[r2SCAN] AgCNSe [Pnnm, orthorhombic], at the lattice parameters of AgCNS: theoretical minimum vertical band gap = 2.465 eV
[PBEsol] GaCd2AgSe4 [I-4, tetragonal]: theoretical minimum vertical band gap = 0.226 eV; vs expt.: GaCd2AgSe4 (Pmn21): band gap = 1.7 eV (293 K, optical absorption edge)
[HSE06] Cu2ScLuO2Te2 [P4mm, tetragonal]: theoretical minimum vertical band gap = 2.012 eV
[evGW0@r2SCAN] HgZnC4N4Se3S [P1, triclinic]: theoretical minimum vertical band gap = 4.858 eV
[HSE06] Ru2Ge3 [P-4c2], -1.5% biaxial strain in the (001) plane: theoretical minimum vertical band gap = 0.857 eV, energy difference ΔE with respect to the unstrained lattice = 8.023 meV per atom, half-trace of the in-plane stress tensor (compression negative) = -5.788 GPa; vs expt.: unstrained Ru2Ge3 (tetragonal (high-temperature), P-4c2): band gap = 0.34 eV (high-temperature phase, from resistivity, resistivity vs temperature)
[HSE06] TiSi4C5 [I-4, tetragonal]: theoretical minimum vertical band gap = 2.777 eV
[HISS] In2BNP2 [Cm, monoclinic], ε_[001] = -1.5%, uniaxial: theoretical minimum vertical band gap = 1.220 eV, energy difference ΔE with respect to the unstrained lattice = 1.662 meV per atom, uniaxial tensile stress (negative in compression) = -2.112 GPa
[r2SCAN] Cd3PClI2 [Pm]: theoretical minimum vertical band gap = 1.606 eV
[HSE06] TaCa2RbO5 [Immm, orthorhombic]: theoretical minimum vertical band gap = 4.827 eV
[HSE06] gallium oxide [Ia-3, cubic], P = 1.5 GPa: theoretical minimum vertical band gap = 4.506 eV; vs expt.: Ga2O3 (β, monoclinic, C2/m) at ambient pressure: smallest direct gap = 4.76 eV
[HSE06] RbNCO [R3m]: theoretical minimum vertical band gap = 5.868 eV
[DD-PBE0] K2PbHfTe4 [P2/m], at 2 GPa: theoretical minimum vertical band gap = 0.856 eV